First-principles data

Within r²SCAN, Pb₅SnSe₆ (P3̄m1, No. 164) (biaxially strained by +2% in the (112̄0) plane) is found to have an energy relative to the unstrained structure of 6.765 meV/atom and a mean in-plane normal stress in the tension-positive convention of 1.827 GPa.
When unstrained PbSnO3 (Fd-3m) is measured, the band gap is 2.8 eV (powder, UV-vis diffuse reflectance). Within r²SCAN, PbSnO3 (R-3) (+4.5% uniaxial strain along [1-100]) is found to have a calculated energy band gap of 3.21 eV.
Within BLYP+D3(BJ), C16H48Ge4In2P2 (P-1) (remark: doubtful: it includes the strain energy of another functional's geometry) is found to have an E_f of -0.14 eV per atom.
RbCdInCl₆ (P312, No. 149) was studied in AM05 (remark: doubtful), where its mh* (harmonic average over directions) equals 6.144 mₑ.
Co₂RuSi₂ (R3m, No. 160) (lattice parameters set to Co₂NiSi₂ values) was studied in PBEsol (remark: doubtful: the average over energy may be far from the value at the Fermi level itself, and can even change the other way), where its electronic DOS in a window of about ±0.2 eV centered on the Fermi energy equals 0.704 states/eV per atom.
Within PBEsol, Mo₁₁Cr (Cmmm, No. 65) is found to have an electronic DOS in a window of about ±0.4 eV centered on the Fermi energy of 0.682 states/eV per atom.
Within PBEsol, HFeOSe (Pm) (-3% biaxial strain in the (010) plane) (remark: doubtful) is found to have a spin polarization near EF of -19.58 %.
Within rev-vdW-DF2, Ga₂Se₂S (Cm, No. 8) (lattice parameters set to Sb₂Se₂S values) (remark: doubtful: a control may not isolate what it is meant to, or may not be quite as described) is found to have an incompressibility of 14 GPa.
Experiment gives LiAlSe2 (Pna21) a band gap of 3.6 eV (powder, optical band gap). Within MS2, LiAlSe2 (I-42d) is found to have a calculated lowest direct bandgap of 3.507 eV.
NaAgZn₂F₆ (P4/mmm, No. 123) was studied in r²SCAN, where its calculated lowest direct bandgap equals 3.327 eV.
NiPt (Amm2) (+0.5% uniaxial strain along [001]) was studied in r²SCAN, where its lattice constant a equals 4.317 Å, its b lattice parameter equals 7.941 Å, its lattice constant c equals 4.663 Å, its density ρ equals 15.82 g/cm³, its mean nearest-neighbour distance equals 2.579 Å and its shortest Pt nearest-neighbour distance equals 2.558 Å.
In experiments on SiP2O7 (P21/c), the volume is 11.01 Å³/atom (diffraction). SiP2O7 (P63/m) was studied in PBEsol, where its average volume per atom equals 11.7 Å3/atom.
Within AM05, tungsten phosphide (WP) (P6₃/mmc, No. 194) (remark: doubtful: it includes the strain energy of another functional's geometry) is found to have a relative total energy (Pnma phase taken as zero) of 754.4 meV/atom.
Within LDA+SOC, V₃NbCo₂ (P4/mmm, No. 123) is found to have a total magnetic moment per atom of 0.24 μB/atom.
Measurements on unstrained SiC (moissanite, P63mc) find a refractive index of 2.69 (single crystal). silicon carbide (SiC) (P3m1, No. 156) (+2% strain along [11̄00], no Poisson relaxation) was studied in HSE06+BSE, where its 589 nm reflectivity equals 21.28 % and its refractive index at 589 nm equals 2.713.
PtMo₂Se₂Te₄ (P6̄m2, No. 187) was studied in r2SCAN+rVV10, where its lattice constant a equals 3.557 Å, its lattice constant c equals 20.84 Å, its density ρ equals 7.675 g/cm³ and its mean nearest-neighbour distance equals 2.666 Å.
LiAgC₂ (P6̄m2, No. 187) (biaxially strained by +3% in the (0001) plane) was studied in PBEsol, where its average volume per atom equals 17.1 Å3/atom.
TiW3Si2C6 (P3m1) was studied in r2SCAN+rVV10, where its calculated energy band gap equals 0.00 eV.
Within HSE06, CrMoB₈ (Pmn2₁, No. 31) (under 8 GPa pressure) is found to have a calculated energy band gap of 0.00 eV.
Within HSE06, Cu2ZnGeTe4 (Ama2) (+1.5% uniaxial strain along [010], other dimensions held) is found to have a calculated lowest direct bandgap of 0.319 eV.
TlSbF₈ (Amm2, No. 38) was studied in LDA (remark: doubtful: it relaxed to a cell whose proportions differ from the given one's by over 8%), where its average volume per atom equals 12.7 Å3/atom.
LaAu₄Ag (F4̄3m, No. 216) was studied in PBEsol (remark: without LO-TO splitting), where its ω_max(Γ) equals 215 cm-1.
Within PBEsol+DMFT, V5MnFe4 (P4/mmm) (+3% biaxial strain in the (001) plane) is found to have a maximum long-time d-shell magnetic moment in the paramagnetic phase of 0.666 Bohr magnetons, a maximum instantaneous local moment of a d shell of 1.881 Bohr magnetons and a m*/m_band of 1.713.
In the lab, C3H5NS2 (P-1) at ambient pressure shows a volume of 11.34 Å³/atom (120 K, diffraction). Within rVV10, C₃H₅NS₂ (P1̄, No. 2) (under 1.5 GPa pressure) is found to have an average volume per atom of 10.1 Å3/atom.
ScAgGe₂ (P4/nmm, No. 129) was studied in BEEF-vdW, where its E_f equals -0.30 eV per atom.
C₄H₄O₂ (P2₁, No. 4) (under 1.5 GPa pressure) was studied in HSE06+D3, where its me* equals 1.59 mₑ.
SiCl4 (I-43m) (at 1.5 GPa) was studied in rev-vdW-DF2, where its strong-absorption onset (α = 10 μm⁻¹) equals 5.937 eV, its 589 nm reflectivity equals 8.272 %, its refractive index at 589 nm equals 1.808, its optical constant k at λ = 589 nm equals 0.000, its refractive index at 193 nm equals 2.375 and its optical constant k at λ = 193 nm equals 0.266.
Within vdW-DF-cx, Zn2CdHgSe4 (I-42m) is found to have a calculated energy band gap of 0.29 eV.
Within SCAN, GaBP₂ (P4̄m2, No. 115) is found to have a calculated lowest direct bandgap of 1.049 eV.
Within LDA, Zr₆PtSe₂ (P6̄2m, No. 189) is found to have an electronic DOS in a window of about ±0.2 eV centered on the Fermi energy of 0.534 states/eV per atom.
Within PBEsol, ordered Cu₂Si₀.₅Ge₀.₅Te₃ (Cm, No. 8) (biaxially strained by -0.8% in the (100) plane) is found to have an electronic DOS in a window of about ±0.4 eV centered on the Fermi energy of 0.223 states/eV per atom, an energy relative to the unstrained structure of 1.138 meV/atom and a mean in-plane normal stress in the tension-positive convention of -0.924 GPa.
C10H16N2O8Pd (P1) (at 0.5 GPa) was studied in GW (G0W0 from r2SCAN), where its calculated lowest direct bandgap equals 5.499 eV.